monoclinic AlTaO4(1 1 0) in C2/m, No. 12 (3.6 Å film) was studied in LDA, where its ionization energy equals 7.60 eV.

rhombohedral ScZnInO4(11-20) in R3m, No. 160 (5.1 Å film) was studied in GGA-PBEsol, where its ionization energy equals 5.41 eV.

monoclinic NaOH(0 1 0) in P21/m, No. 11 (11.8 Å film) was studied in GGA-PBEsol, where its ionization energy equals 3.97 eV.

orthorhombic ordered Cd0.5Zn0.5Te(1 0 0) in Pmn21, No. 31 (4.5 Å film) was studied in BLYP+D3(BJ), where its ionization energy equals 5.21 eV.

Within GGA-PBE, hexagonal InGaBiI(10-10) in P63mc, No. 186 (4.4 Å film) is found to have an ionization energy of 5.00 eV.

Within GGA-PBEsol, the (001) surface of rutile TiO2 in P42/mnm (4.4 Å film) is found to have an ionization energy of 5.39 eV. When it is measured, the ionisation energy is 7.57 eV (single crystal, (001) face, UPS work function plus XPS valence-band edge).

Within LDA, a sheet of 1T-SnSe2 in P-3m1 (3 layers) is found to have an ionization energy of 6.12 eV.

NaCl-type CaSe(1 1 0) (6.3 Å film) was studied in GGA-PBE, where its ionization energy equals 4.01 eV.

orthorhombic ordered Zr0.5Ti0.5O2(1 0 0) in Pmn21, No. 31 (7.8 Å film) was studied in GGA-PBEsol, where its ionization energy equals 7.37 eV.

A sheet of Al2TeSe in R3m (4 layers) was studied in PBE+D3(BJ) (remark: doubtful), where its ionization energy equals 5.28 eV.

Within r2SCAN+D3(BJ)-ATM, monoclinic Mg4Zn3O7(1 0 0) in C2/m, No. 12 (9.5 Å film) is found to have an ionization energy of 4.42 eV.

alpha-quartz SiO2(0001) in P3221, No. 154 (9.1 Å film) was studied in r²SCAN, where its ionization energy equals 8.71 eV. When SiO2 (amorphous) is measured, the ionisation energy is 9.4 eV.